Calculated properties

| Crystal | Space group | System | Functional | Volume [Å³/atom] | measured |
|---|---|---|---|---|---|
| Sc2GeO4 | R-3m | at 1.5 GPa | PET-MAD-S 1.6 (machine-learned potential) | 13 | - |
| ordered PbSn2Mg0.5Cd0.5Te4 | Fmmm | - | DFT (PBEsol) | 31 | - |
| TiNbRu3Al3 | Pmm2 | - | DFT (r2SCAN) | 15 | - |
| WTiSn2S8 | C2/m | - | PET-OMAD-S (machine-learned potential) | 22 | - |
| CuS2C2O6F6 | P-1 | uniaxial strain ∥ [010]: -0.5% | r2SCAN+D3(BJ) | 12 | unstrained CuS2C2O6F6 (P-1): volume = 13.02 Å³/atom (diffraction) |
| tetragonal zircon BVO | I41/amd | - | MACE-MPA-0 (machine-learned potential) | 15 | volume = 14.63 Å³/atom (diffraction) |
| C12H16Cl2AgN4O2 | P-1 | - | rVV10 | 10 | - |
| TiPd7 | Fm-3m | at p = 3 GPa | SevenNet-l3i5 (machine-learned potential) | 15 | - |